Calculated properties

According to optB86b-vdW, OsGe₂ [C2/m] has a lattice constant a of 9.050 Å, a lattice constant b of 3.115 Å, a lattice constant c of 7.714 Å and a cell angle β of 119.19 degrees. According to r2SCAN0, Tl₆SI₄ [P4/mnc] has a volume of 39.0 Å³/atom. In experiments on it, the volume is 36.69 Å³/atom (293 K, diffraction). According to B3LYP, brownmillerite-type Sr₂Co₂O₅ [Ima2] has an isotropic shear modulus of 46.1 GPa, an isotropic Young's modulus of 117 GPa, an isotropic Poisson's ratio of 0.272, an elastic constant C11 of 121 GPa, an elastic constant C12 of 63.6 GPa and an elastic constant C13 of 54.7 GPa. According to LC-ωPBE, spinel ZnCo₂O₄ (on the r2SCAN+U structure) has a calculated band gap of 9.22 eV. As measured, ZnCo2O4 (Fd-3m) has an optical gap of 2.26 eV (film, optical transmission).